Computed values

DFT (LDA) gives SnMgO2 (space group #74) a cell volume per atom of 16.0 A^3/atom.
PET-OMat-S (machine-learned potential) gives murashkoite (iron monophosphide) (-3% biaxial strain parallel to (010)) a cell volume per atom of 11.1 A^3/atom. When unstrained FeP (Pnma) is measured, the volume is 11.80 Å³/atom (diffraction).
PET-OMAD-S (machine-learned potential) gives In2BAs3 (space group #156) (+3% biaxial strain parallel to (0001)) a cell volume per atom of 24.2 A^3/atom.
DFT (PBE) predicts that KInHf2Se6 (space group #38) has a cell volume per atom of 29.2 A^3/atom.
r²SCAN+D4 predicts that w-BN (space group P63mc) has a cell volume per atom of 5.9 A^3/atom. In experiments on BN (F-43m), the volume is 5.91 Å³/atom (diffraction).
MACE-MPA-0 (machine-learned potential) gives CaAl2ZrO6 (space group #155) a cell volume per atom of 10.1 A^3/atom.
PBE+D3(BJ) predicts that BiSbTe2 (space group #156) (-1.2% biaxial strain parallel to (0001)) has a cell volume per atom of 32.0 A^3/atom.
DFT (PBE) gives FeNiO3 (space group #148) (+2% biaxial strain parallel to (10-10)) a cell volume per atom of 9.6 A^3/atom.
PET-MAD-S 1.6 (machine-learned potential) gives PtCu3Al6 (space group Pm) (+2% uniaxial strain along [001]) a cell volume per atom of 15.1 A^3/atom.
DFT (PBE) gives ZnGaS2Cl (space group #10) (1.5 GPa) a cell volume per atom of 20.5 A^3/atom.
PET-OMat-S+D3(BJ) (machine-learned potential) gives BaSrHf2O6 (space group #123) (-0.8% biaxial strain parallel to (110)) a cell volume per atom of 14.1 A^3/atom.
SevenNet-0 (machine-learned potential) gives K3LaCl6 (space group #225) a cell volume per atom of 38.0 A^3/atom.
SevenNet-0 (machine-learned potential) gives Ag3Cu3Sn2 (space group #6) (remark: doubtful: it relaxed to a cell whose proportions differ from the given one's by over 8%) a cell volume per atom of 17.1 A^3/atom.
SevenNet-0 (machine-learned potential) predicts that Pb2HfZrO6 (space group #160) (3 GPa) has a cell volume per atom of 14.6 A^3/atom.
MACE-MPA-0 (machine-learned potential) predicts that CoZnO2 (space group #166) (initial space group C2/m) has a cell volume per atom of 10.2 A^3/atom.
PET-OMat-S (machine-learned potential) predicts that HgZn4Te5 (space group #82) has a cell volume per atom of 30.9 A^3/atom.